First-principles data

Formula  Space group  System  expt.  Method  Remark  Maximum atom-resolved spin moment [μB]
HBiSe2O6  Cmc21  Ge substituting for Bi, 1 in 4  -  r2SCAN+D3(BJ)  -  0.193
HgRhF$_{6}$  R$\bar{3}$  -  -  HLE16  -  0.739
Ca5MnP4  Cm  (010) surface, 4.0 Å film  -  HSE12s  not the ground state  4.409
ScZnVO$_{4}$  Imma  -  -  HSE  -  1.837
Ca$_{2}$CuF$_{8}$  C2/m  (100) face, d$_{slab}$ = 8.9 Å  -  GAM  -  0.472
RhCo$_{3}$N  Pm$\bar{3}$m  substitutional C on the N site (C$_{\mathrm{N}}$), 1 out of 8  -  HSE  -  2.114
Cu$_{3}$Nb$_{2}$O$_{8}$  P$\bar{1}$  -  ordered moment = 0.89 μB (triclinic, polar helicoidal magnetic phase, powder, for Cu, 1.6 K)  r2SCAN+rVV10  not the ground state  0.684
HfV2MoO6  R3  -  -  r2SCAN-L  -  1.890
Ba$_{3}$NiN$_{2}$O  P4/mmm  substitutional P on the N site (P$_{\mathrm{N}}$), 1 out of 8  -  B3LYP  doubtful  1.133
VSn4Se10  C2/m  sheet, 2 layers  -  HSE06+D3(BJ)  doubtful: the cells may differ in a second way, such as a distortion that only some of them made, so their differences needn't come from the stated change  1.435
NaTl$_{2}$CrCl$_{6}$  P$\bar{3}$m1  (11$\bar{2}$0) face, d$_{slab}$ = 10.3 Å  -  HISS  -  2.899
CuNiO$_{2}$  C2/m  -  -  r²SCAN  doubtful  1.555